Computed values

With r2SCAN meta-GGA, we obtain for Dy5Ga2Sn9 (Immm) a volume of 25.0 Å³ per atom.
With r2SCAN+U, we obtain for monoclinic Ag4 Cr3 Fe2 Li3 O16 (Cm, No. 8) a volume of 11.6 Å³ per atom.
Calculations on trigonal Bi3 Pb1 Te2 (P-3m1, No. 164) with r2SCAN+rVV10 yield a volume of 33.5 Å³ per atom.
With r2SCAN meta-GGA, we obtain for monoclinic C1 O1 Y3 (C2/m, No. 12) a volume of 18.9 Å³ per atom.
Calculations on trigonal O2 Ti1 (P-31m, No. 162) with HSE06 hybrid DFT yield a volume of 10.2 Å³ per atom. Experimentally, O2 Ti1 (P42/mnm) has a volume of 10.41 Å³/atom (diffraction).
Calculations on rhombohedral Br12 Cs1 Ge4 H12 N3 (R3, No. 146) with r2SCAN+rVV10 yield a volume of 21.3 Å³ per atom.
Calculations on monoclinic As4 Bi1 Hg4 K8 Sb3 Sr4 (Pm, No. 6) with r2SCAN+rVV10 yield a volume of 30.8 Å³ per atom.
Calculations on rhombohedral Be3 Mo1 Ni1 Ta1 (R3m, No. 160) with r2SCAN meta-GGA yield a volume of 11.2 Å³ per atom.
Calculations on orthorhombic Ba1 Cd2 Sb2 (Pnma, No. 62) with r2SCAN meta-GGA yield a volume of 32.1 Å³ per atom.
With r2SCAN meta-GGA, we obtain for Sc4MgP4S (I4/mmm) a volume of 18.7 Å³ per atom.
Calculations on NbVTe2Cl6O2F8 (Pm) with r2SCAN meta-GGA yield a volume of 19.1 Å³ per atom.
Calculations on orthorhombic B1 C3 Ca1 Sc2 (Cmcm, No. 63) with r2SCAN meta-GGA yield a volume of 13.4 Å³ per atom.
Calculations on tetragonal F3 O1 V1 (P-421m, No. 113) with r2SCAN+U+rVV10 yield a volume of 12.3 Å³ per atom. As measured, F3 O1 V1 (P21/c) has a volume of 13.02 Å³/atom (183 K, diffraction).
Calculations on MgGa2Se4 (I-4) with r2SCAN+rVV10 yield a volume of 25.1 Å³ per atom.
With r2SCAN+rVV10, we obtain for orthorhombic As3 Cs2 P4 Tl1 (Cmc21, No. 36) a volume of 31.2 Å³ per atom.
With r2SCAN meta-GGA, we obtain for hexagonal C2 Mo1 Ti1 (P63/mmc, No. 194) a volume of 10.2 Å³ per atom.